Simulation summary

According to r²SCAN, HfWN (space group P4/nmm) has a N(E) within ~0.2 eV of E_F of 0.403 states/eV per atom, an elastic constant C11 of 510.3 GPa, an elastic constant C12 of 168.2 GPa, an elastic constant C13 of 176.3 GPa and an elastic constant C33 of 496.2 GPa. According to HSE06, Pt7NiGe4 (space group C2/m) has a volume of 14.9 A^3/atom. At the PET-OMat-S (machine-learned potential) level, AlTi2BiO6 (space group I4mm) shows a Hill-averaged shear modulus G_H of 39.58 GPa, an E_Hill of 105.2 GPa, an elastic constant C11 of 163.5 GPa, an elastic constant C12 of 89.62 GPa, an elastic constant C13 of 69.04 GPa and an elastic constant C33 of 143.1 GPa. At the HSE06 level, scheelite-type lutetium orthovanadate (space group I4_1/a) (-3.6% (110) biaxial strain, out-of-plane dimension fixed) shows a theoretical bandgap energy of 4.08 eV. Measurements on unstrained LuVO4 (I41/amd) find a band gap of 3.87 eV (luminescence excitation spectra).